HSE06 predicts that LiNa2SbI6 in P4/m (keeping the LiAg2SbI6 lattice) has a calculated lowest direct band-gap energy E_dir of 0.474 eV.
WC predicts that Ga2AlSb3 in Imm2 (remark: doubtful: the gap is so narrow that the bands may be crossed or inverted) has a calculated lowest direct band-gap energy E_dir of 0.110 eV.
PBE0 gives cubic perovskite SrTiO3 (under biaxial strain of +2% in the (110) plane, other dimensions fixed) a calculated lowest direct band-gap energy E_dir of 4.178 eV. In the lab, unstrained SrTiO3 (cubic perovskite, Pm-3m) shows a smallest direct gap of 3.77 eV (single crystal, 300 K, spectroscopic ellipsometry).
PBEsol gives CaPbHf2O6 in P4mm a calculated lowest direct band-gap energy E_dir of 3.504 eV.
r2SCAN predicts that a 2D slab of PtTe2 has a calculated lowest direct band-gap energy E_dir of 1.313 eV.
PBE+D3(BJ) gives Cd3SeTe2 in Imm2 a calculated lowest direct band-gap energy E_dir of 0.595 eV.
r2SCAN predicts that Pb2TiSnO6 in R3m (keeping the Pb2ZrSnO6 lattice) has a calculated lowest direct band-gap energy E_dir of 2.610 eV.
HSE06 gives CuAu-type CuInSe2 (+2% strain applied along the [001] axis) a calculated lowest direct band-gap energy E_dir of 0.578 eV. Measurements on unstrained CuInSe2 (chalcopyrite, I-42d) find a band gap of 1.04 eV.
PBEsol gives 15R-ZnS a calculated lowest direct band-gap energy E_dir of 2.115 eV. In the lab, ZnS (sphalerite, F-43m) shows a band gap of 3.6 eV.
GW (G₀W₀@PBEsol) gives Ga3P2As in P3m1 a calculated lowest direct band-gap energy E_dir of 1.996 eV.
LDA predicts that MgCdZnSe3 in P3m1 has a calculated lowest direct band-gap energy E_dir of 0.855 eV.
PBE0@PBE gives a sheet of GeP (+1% biaxial strain in its plane) a calculated lowest direct band-gap energy E_dir of 3.101 eV.
r2SCAN predicts that ordered Mg0.5Zn0.5O in P3m1 has a calculated lowest direct band-gap energy E_dir of 2.307 eV. Measurements on Mg0.5Zn0.5O (alloy, P63mc) find a band gap of 4.5 eV (film).
LDA gives ordered Ge0.4375Si0.5625 in Pm a calculated lowest direct band-gap energy E_dir of 0.573 eV.
HSEsol predicts that NaLaZr2O6 in Amm2 has a calculated lowest direct band-gap energy E_dir of 5.229 eV.
HSE06@PBE gives KTaO3 in Cmcm a calculated lowest direct band-gap energy E_dir of 5.872 eV. As measured, KTaO3 (Pm-3m) has a smallest direct gap of 4.35 eV (single crystal, spectroscopic ellipsometry).
PBE0 gives AlB3N4 in Imm2 (under an applied pressure of 4 GPa) a calculated lowest direct band-gap energy E_dir of 4.628 eV.
B3LYP gives Ba2ScTaO6 in Pmm2 a calculated lowest direct band-gap energy E_dir of 3.151 eV. Experiment gives Ba2ScTaO6 (Fm-3m) a band gap of 4.66 eV (powder, diffuse reflectance).
HSE06@PBE predicts that Sr2H3I in P-3m1 (-2% uniaxial strain along [1-100]) has a calculated lowest direct band-gap energy E_dir of 3.624 eV.
PBE gives Li2AsPS6 in Cm ((100)-plane biaxial strain: +2%) a calculated lowest direct band-gap energy E_dir of 1.684 eV.
SCAN gives Sc3GaO6 in R3 a calculated lowest direct band-gap energy E_dir of 5.032 eV.
r2SCAN predicts that Ta3VO10 in Amm2 (under biaxial strain of +1.6% in the (001) plane, other dimensions fixed) has a calculated lowest direct band-gap energy E_dir of 2.243 eV.
MS2 predicts that BAl2AsSb2 in P3m1 has a calculated lowest direct band-gap energy E_dir of 0.421 eV.
GW (G₀W₀@PBE) predicts that ScHO2 in Cmc2_1 has a calculated lowest direct band-gap energy E_dir of 6.826 eV.